DFT results

Crystal	Symmetry	System	lab value	Functional	Result
MnC2N2S2	-	ultrathin sheet	-	LDA	largest single-site spin moment (m_max) 1.001 μB
Co2Pt5NiSi8	Cm, #8	-	-	GGA-PBEsol	volume per atom 13.6 Å³/atom
CuPt-ordered GaAlAs2	R3m, #160	-	-	GGA-PBEsol	lattice parameter a 4.023 Å; c 19.70 Å; D_calc 4.450 g/cc; mean nearest-neighbor separation 2.461 Å; minimum first-shell distance around As 2.459 Å; d_max from As to its first coordination shell 2.467 Å
Sr3CaPtO6	R-3c, #167	-	-	GGA-PBE	lowest optical phonon frequency at Γ (imaginary shown as negative) 104.7 cm^-1; ε_∞ (isotropic average) 4.551; direction-averaged n(0) 2.133; extraordinary minus ordinary refractive index 0.077
NiPS3	C2/m, #12	-	band gap 1.8 eV (monoclinic layered, single crystal, spectroscopic ellipsometry), ordered moment 1.05 μB (for Ni, by neutron diffraction)	HSEsol	computed smallest direct gap 2.725 eV; largest single-site spin moment (m_max) 1.450 μB
Ti12In2SnSi	P-6m2, #187	-	-	MACE-MPA-0 (machine-learned potential)	E_f -0.24 eV/atom
MgTl2CrF7	Ima2	-	-	PBE+U	largest single-site spin moment (m_max) 2.910 μB
Fe4Co5Ni	Cmmm	-	-	GGA-PBEsol	volume per atom 10.9 Å³/atom